Computed values

Experimentally, Sc6WO12 (R-3) has a volume of 11.66 Å³/atom (diffraction).
Task: estimate the HSE result for Sc6WO12 (No. 148).
Answer: volume per atom 11.3 Å3/atom

Q: What does HSE12s give for HfNi5 (No. 65)?
A: The volume per atom is 11.8 Å3/atom.

Task: estimate the SCAN+rVV10 result for Ba4TeSeH4 (No. 65).
Answer: volume per atom 25.3 Å3/atom

As measured, BAs (F-43m) at ambient pressure has a volume of 13.63 Å³/atom (diffraction).
Task: estimate the AFQMC result for cubic boron arsenide (No. 216) (at 3 GPa).
Answer: volume per atom 13.4 Å3/atom

Q: What does MACE-MPA-0+D3(BJ) (machine-learned potential) give for YScGe2O7 (No. 5)?
A: The volume per atom is 13.3 Å3/atom.

Q: What does GGA-PBEsol give for Sn4PbS2Se3 (Imm2)?
A: The volume per atom is 25.6 Å3/atom.

Task: estimate the MACE-MPA-0 (machine-learned potential) result for Sc2Zr2Au (I4/mmm).
Answer: volume per atom 22.0 Å3/atom

Task: estimate the r²SCAN result for ZrCu2SiGe (Cmcm).
Answer: volume per atom 14.8 Å3/atom

Q: What does PET-OMAD-S (machine-learned potential) give for Cs2BaCd2Se4 (No. 12) (+1.2% uniaxial strain along [100])?
A: The volume per atom is 34.4 Å3/atom.

Experiment gives Ca2SiO4 (P21/c) a volume of 12.38 Å³/atom (diffraction).
Q: What does GGA-PBEsol give for K2NiF4-type dicalcium silicate?
A: The volume per atom is 10.5 Å3/atom.

Q: What does GGA-PBEsol give for Zr3Sc2Zn (No. 123)?
A: The volume per atom is 21.0 Å3/atom.

Task: estimate the optB88-vdW result for CrIr3 (No. 221).
Answer: volume per atom 13.9 Å3/atom

Task: estimate the GGA-PBEsol result for Ni3AuSn2 (No. 164).
Answer: volume per atom 14.6 Å3/atom

Task: estimate the PET-MAD-S 1.6+D3(BJ) (machine-learned potential) result for AuInS2 (No. 166) (-1% uniaxial strain along [0001]).
Answer: volume per atom 23.3 Å3/atom

Task: estimate the r²SCAN result for MgHg3Se4 (No. 215).
Answer: volume per atom 28.8 Å3/atom

Task: estimate the WC result for Hf2ZnCu (P4/mmm).
Answer: volume per atom 16.9 Å3/atom